DFT results

CsRbSiO3 (No. 12) was studied in PBE0 (remark: without LO-TO splitting), where its top optical phonon equals 1033 cm-1. Within r²SCAN, La3Ni3Si7 (Amm2) is found to have a density of 5.75 g/cm³, an energy above competing phases of -3 meV/atom, a cohesive energy of 5.27 eV/atom and a states at Fermi level of 0.29 per eV per atom. Within vdW-DF3-opt2, NbS4 (No. 2) (spin polarization neglected) is found to have an energy of formation of -0.70 eV/atom. NaLu3Si2O9 (No. 14) was studied in r²SCAN, where its volume equals 12.7 Å³/atom. Within perturbation theory (r2SCAN), LiBa6ScTe4S6 (No. 147) (temperature: 600, bands: hse06, carriers: electrons, doping: 19) is found to have an electronic permittivity, as AMSET was given it of 7.2. Within HSE06, on the structure from r2SCAN, SrGd2O4 (Pnma) is found to have an electronic permittivity in HSE06 of 3.86. Within r2SCAN+rVV10, Nb5TlPb2Te2 (No. 123) is found to have a density of 9.43 g/cm³, an energy above competing phases of 63 meV/atom, a cohesive energy of 4.90 eV/atom and a states at Fermi level of 0.85 per eV per atom. Within HSE, Sr2Al3O6 (No. 217) is found to have a volume of 18.3 Å³/atom. Within AMSET without the carriers' screening of phonons (r2SCAN's bands fitted to HSE06's, with spin-orbit coupling), Sr2Ge (Fm-3m) (temperature: 600, bands: hse06, carriers: electrons, doping: 19) is found to have a mobility of electrons at 600 K by AMSET of 15 cm²/(V s), a mobility of electrons at 600 K by AMSET along the second-best axis of 15 cm²/(V s), a share of polar phonons in the pure crystal's scattering of electrons at 600 K of 92 %, a rate at which polar phonons scatter electrons in the pure crystal at 600 K of 164.3 per ps, a mobility with 10¹⁹ electrons per cm³ at 600 K by AMSET of 14 cm²/(V s) and a conductivity with 10¹⁹ electrons per cm³ at 600 K by AMSET of 23 S/cm. Within ensemble Monte Carlo (on r2SCAN's valleys corrected by HSE06), Zn3Be2S5 (No. 119) (bands: hse06, direction: fastest, kelvin: 300, field: 100, length: 50) is found to have a maximum drift velocity of electrons of 1.54 10⁷ cm/s, a field at which electrons reach 90% of their maximum velocity of 150 kV/cm, a fall of the electrons' velocity between the field of its maximum and twice that field of 16 %, a drift velocity of electrons at 100 kV/cm of 1.15 10⁷ cm/s, a mean energy of electrons at 100 kV/cm of 0.076 eV and a mean velocity of electrons over their first 50 nm at 100 kV/cm of 1.07 10⁷ cm/s. AgPdAuO4 (Pmc21) was studied in r²SCAN, where its net moment equals 0.00 μB/atom. Within r2SCAN+U, Ba2CuWO6 (No. 139) (remark: with a line 95% as strong at 584 cm⁻¹) is found to have a frequency of the strongest infrared line of 292 cm⁻¹. Pt2TiO6 (P42/mnm) (temperature: 300) was studied in Boltzmann equation in r2SCAN, where its mean lattice thermal conductivity at 300 K by the Boltzmann equation in r2SCAN equals 27.56 W/(m K), its lattice thermal conductivity in its worst direction at 300 K by the Boltzmann equation in r2SCAN equals 24.94 W/(m K), its ratio of the best direction's lattice thermal conductivity to the worst's at 300 K by the Boltzmann equation in r2SCAN equals 1.31, its mean width of the phonons, as a share of their frequency, at 300 K by the Boltzmann equation in r2SCAN equals 0.82 % and its share of the lattice thermal conductivity that is tunnelling between modes at 300 K by the Boltzmann equation in r2SCAN equals 1.38 %. Within r²SCAN, Cu2In3Al (P-4m2) is found to have a root-mean-square Fermi velocity of 12.34 10⁵ m/s, a plasma frequency along a of 7.99 eV, a plasma frequency along b of 7.99 eV and a plasma frequency along c of 7.63 eV. Within HSE, Ca2HBr2F (P42/nmc) is found to have a theoretical band gap of 5.48 eV. When LaRhO3 (Pnma) is measured, the volume is 12.43 Å³/atom (294 K, diffraction). Within r²SCAN, perovskite LaRhO3 is found to have a volume of 12.5 Å³/atom. ScGaO3 (No. 185) (wavelength: 589) was studied in HSE06 with independent particles, where its absorption coefficient at 589 nm on HSE06's bands equals 0 per μm, its electronic permittivity by independent particles on HSE06's bands equals 3.65 and its Abbe number on HSE06's bands equals 43.8. Ti3S4 (P63/m) was studied in GGA-PBEsol, where its volume equals 18.2 Å³/atom. Within r2SCAN+rVV10, AgMgGaSe3 (No. 8) is found to have a lattice thermal conductivity in its best direction at 300 K by the Boltzmann equation in r2SCAN of 2.05 W/(m K). NaInTe2 (No. 140) was studied in r2SCAN+rVV10, where its density equals 5.29 g/cm³, its energy above competing phases equals -20 meV/atom and its cohesive energy equals 2.93 eV/atom. cation-ordered rock-salt Li3NbO4 was studied in HSE, where its theoretical least direct gap equals 5.50 eV. Within r2SCAN+U, AlV3O6F2 (Pmm2) (remark: the magnetic order is undecided) is found to have a largest atomic moment of 1.43 μB, a magnetisation of 0.39 T and a lead of parallel spins over the best other order of 1 meV per magnetic atom. ScSbTe3 (Pnma) was studied in r2SCAN+rVV10, where its bulk modulus equals 28 GPa. ZnAlAsSe (Pmn21) was studied in r2SCAN+rVV10, where its bulk modulus equals 71 GPa.